Calculated properties

According to DFT (PBE), face-centered cubic iridium has an average volume per atom of 14.5 Å³/atom. When Ir (Fm-3m) is measured, the volume is 14.15 Å³/atom (diffraction).
According to PET-OMat-S+D3(BJ) (machine-learned potential), HfSiC2 [P6_3mc] has an average volume per atom of 13.1 Å³/atom.
According to PBE+D3(BJ), ice VIII (dihydrogen monoxide) (biaxial ε∥ = +1%, (001) plane) has an average volume per atom of 6.3 Å³/atom. Experiment gives unstrained H2O (I41/amd) a volume of 6.20 Å³/atom (diffraction).
According to r2SCAN meta-GGA, MoNb5N6 [P-6m2] has an average volume per atom of 10.7 Å³/atom.
According to DFT (PBEsol), NiFe [Pmmn] has an average volume per atom of 10.8 Å³/atom. In the lab, NiFe (P4/mmm) shows a volume of 11.49 Å³/atom (diffraction).
According to r2SCAN meta-GGA, Cd2Hg2S3Se [P3m1] (+2% biaxial strain in the (10-10) plane) has an average volume per atom of 27.0 Å³/atom.
According to PBE+D3(BJ), AlAuH4 [Cmmm] has an average volume per atom of 10.2 Å³/atom.
At the PET-MAD-S 1.6 (machine-learned potential) level, B4AsSb3 [P-4m2] shows an average volume per atom of 16.9 Å³/atom.